Computed values

| Crystal | Space group | System | Method | Remark | Result | measured |
|---|---|---|---|---|---|---|
| GeSnS2Se2 | - | 2D slab, +1.2% equibiaxial in-plane strain | DFT (PBEsol) | without LO-TO splitting | highest zone-center phonon 338 cm⁻¹ | - |
| CuB2I8 | P-3m1 | - | r2SCAN+D3(BJ) | - | density of states within about 0.4 eV of the Fermi level 0.445 states/eV per atom | - |
| potassium silver aluminum chloride (K2AgAlCl6) | Fm-3m | - | DFT (PBE) | - | shear modulus (Hill average) 9.18 GPa; Young's modulus (Hill average) 24.88 GPa; elastic constant C11 43.40 GPa; elastic constant C12 21.06 GPa; elastic constant C44 8.05 GPa | - |
| cinnabar-type HgTe | P3121 | - | DFT-LDA | doubtful | volume 27 Å³ per atom | HgTe (F-43m): volume 33.50 Å³/atom (diffraction) |
| strontium hafnium zirconium oxide (Sr2HfZrO6) | Fm-3m | - | DFT (PBEsol) | - | electron effective mass 0.48 electron masses | - |
| yttrium scandium aluminum nitride (YSc3AlN5) | Cm | - | PET-OMat-S (machine-learned potential) | - | formation energy -1.7 eV per atom | - |
| intermetallic AuZn2 | I4/mmm | uniaxial [110] strain of +2.25%, laterally clamped | revPBE | - | density of states within about 0.2 eV of the Fermi level 0.268 states/eV per atom; mean Fermi velocity 11.92 10⁵ m/s | - |
| Sn2GeSiO8 | Cmmm | under biaxial strain of -0.5% in the (010) plane | PBE0@PBE | - | calculated smallest direct gap 4.161 eV | - |
| europium selenide (EuSe) | Fm-3m | - | DFT (PBEsol) | - | calculated band gap 0.0 eV | optical gap 1.8 eV (fcc, 4f to 5d t2g gap) |
| intermetallic Co3Fe | Pm-3m | - | revPBE | - | magnetic moment 1.9 μB per atom | - |
| intermetallic Pt6AgIn | P4/mmm | under biaxial strain of -2% in the (110) plane | r2SCAN meta-GGA | - | strain normal to the (110) plane 2.940 % | - |
| intermetallic TaMo | Pm-3m | lattice fixed to that of WMo | DFT (PBE) | - | density of states within about 0.2 eV of the Fermi level 0.554 states/eV per atom; mean Fermi velocity 8.453 10⁵ m/s; shear modulus (Hill average) 101.0 GPa; Young's modulus (Hill average) 271.0 GPa; elastic constant C11 460.8 GPa; elastic constant C12 198.0 GPa | - |
| DyFeCo4 | P-6m2 | - | DFT (PBEsol) | - | volume 13 Å³ per atom | - |
| La2Si2O7 | P2_1/m | under biaxial strain of +1.5% in the (001) plane | r2SCAN+D3(BJ)-ATM | - | electron effective mass 0.89 electron masses | - |
| CuAu-type GaInAs2 | - | - | PET-OMat-S (machine-learned potential) | without LO-TO splitting | highest zone-center phonon 229 cm⁻¹ | - |
| cadmium mercury selenide (CdHg2Se3) | C222 | - | MACE-MPA-0 (machine-learned potential) | - | volume 31 Å³ per atom | - |